GGA-PBEsol run on CoAg₂Ba₂O₂Se₂ (I4/mmm, #139), (100) facet, film thickness 4.0 Å finished: E_vac − E_F = 2.75 eV
r²SCAN run on Ca2Ir4Ga3Sn (P-4m2), neutral Ga interstitial, 30-atom cell finished: maximum atomic displacement in the host lattice = 0.577 Å
PBEsol+D3(BJ) run on AgSCO3F3 (R-3) finished: effective mass of electrons = 1.50 m₀
HSE run on Ni2AuIn4, (10-11) film, about 7 Å thick (on the ordered crystal's own axes), with Sn for the outermost In finished: calculated band-gap energy = 0.00 eV
GGA-PBEsol run on Rb5RaK4Cu2Sb4 (Cm), far pair (remark: doubtful) finished: E_int of the pair (< 0 for attraction) = 0.386 eV
GGA-PBEsol run on Pb3S2Se (Cm) finished: calculated HOMO-LUMO gap = 0.105 eV
r²SCAN run on Cu₃Ti₃S₈ (R3̄m, #166), neutral vacancy on the Cu sublattice (4-fold site), supercell of 28 atoms finished: average outward breathing displacement of the defect's nearest neighbours = -0.038 Å, maximum atomic displacement in the host lattice = 0.214 Å
r²SCAN run on CaPdCuGa2 (I-4m2), (100) surface, 8.5 Å film finished: mean nearest-neighbour (NN) spacing = 2.560 Å, extent of the slab's atomic coordinates along the surface normal = 6.853 Å, min. internuclear distance = 2.440 Å
MGGAC run on Sn₂SiGe₃ (I4̄m2, #119), (100) facet, H-terminated 8.4 Å slab finished: E_vac − E_CBM = 3.51 eV
r²SCAN run on Ir₈Fe₃ (C2/m, #12) finished: calculated band-gap energy = 0.00 eV
GGA-PBEsol run on iron(II) fluoride (FeF₂), film with its surfaces parallel to the (001) planes, thickness ~10 Å, Cl replacing the outermost F atoms finished: mean nearest-neighbour (NN) spacing = 2.058 Å, thickness t measured between outermost atomic centres = 9.595 Å, distance from a substituent to the closest unsubstituted atom of the slab = 2.272 Å
HISS run on GaPtSi (P4/nmm, #129), (100) facet, film thickness 10.2 Å (remark: doubtful) finished: N(E) within ~0.2 eV of E_F = 0.328 states/eV per atom
GGA-PBEsol run on Hf4CuZn3 (P4/mmm) finished: mean atomic volume = 17.1 Å³ per atom
HSE run on ZnCaO₂ (P3₁21, #152), (101̄0) facet, film thickness 11.0 Å finished: surface energy per unit area = 0.99 J/m2
vdW-DF-C09 run on Ru₂NbZr (Fm3̄m, #225) finished: N(E) within ~0.2 eV of E_F = 0.972 states/eV per atom, average v_F = 3.501 10⁵ m/s
GGA-PBEsol run on TaWN (P3m1) finished: lowest zone-centre optic mode frequency (negative when imaginary) = 82.02 cm⁻¹
r²SCAN run on Cd₂AuAg₃O₈ (P1̄, #2) finished: effective mass of electrons = 2.86 m₀
PET-OMat-S (machine-learned potential) run on Pb₈AuAg₃Ca₄ (I4̄2m, #121) finished: mean atomic volume = 27.2 Å³ per atom
optB88-vdW run on Ge₃SiC (Cm, #8), (010) facet, film thickness 7.3 Å finished: E_vac − E_CBM = 4.57 eV
rVV10 run on TiGeSe₆ (P1̄, #2), Y at the Ti position, site fraction 1/4 (remark: doubtful) finished: net spin magnetization integrated over the cell = 0.441 μ_B, largest single-site spin moment (m_max) = 0.059 μ_B
PET-OMAD-S (machine-learned potential) run on Ag₄CaSr (C2, #5) finished: mean atomic volume = 23.4 Å³ per atom
EAM (force field) run on PdCu4 (I4/m) finished: bulk modulus = 124 GPa
optB88-vdW run on Cd5S3Se2 (Cm), (010) surface, 4.2 Å film finished: calculated band-gap energy = 2.21 eV
GGA-PBEsol run on strontium stannate (SrSnO₃) (R3̄c, #167), (112̄0) facet, film thickness 5.8 Å finished: IP = 5.62 eV [observed: SrSnO3 (Pnma): ionisation energy = 7.923 eV (film, 11 nm, in situ UPS)]
r2SCAN+D3(BJ) run on V2Pt2S3Se5 (Cm), Cl substituting for S (site 2 of 3), 1 in 6 finished: calculated HOMO-LUMO gap = 0.054 eV
HSE run on NiPtFeCo (P2/m, #10) finished: N(E) within ~0.4 eV of E_F = 0.339 states/eV per atom, spin polarisation in the vicinity of the Fermi level = -44.83 %, largest single-site spin moment (m_max) = 3.418 μ_B
r²SCAN run on Bi₄Ba₁₀O₃ (I4/mmm, #139) finished: a-axis length = 5.409 Å, length of lattice vector c = 40.09 Å
r²SCAN run on GaCr₆As (Pm3̄, #200), Si at the Ga position, site fraction 1/4 finished: a-axis length = 4.530 Å, ⟨d_NN⟩ (dopant site, 12-fold coordination) = 2.505 Å, relative variation of the volume per atom = -0.580 %
PET-OMat-S (machine-learned potential) run on Mn₃Nb₂Ti (P4/mmm, #123) (remark: without LO-TO splitting) finished: highest optical phonon frequency at Γ = 315 cm⁻¹
r²SCAN run on Ba2Sr3Pd (Immm), (100) surface, 8.8 Å film finished: surface energy per unit area = 0.46 J/m2
r2SCAN+SOC run on Pb₃Yb (Pm3̄m, #221) (remark: doubtful) finished: average v_F = 1.547 10⁵ m/s
HSE run on Mg₂SrI₆, Br at the I position (next to 2 Mg and 1 Sr) in a sheet, site fraction 1/18 finished: calculated widest gap in the density of states around E_F = 4.584 eV, calculated HOMO-LUMO gap = 4.584 eV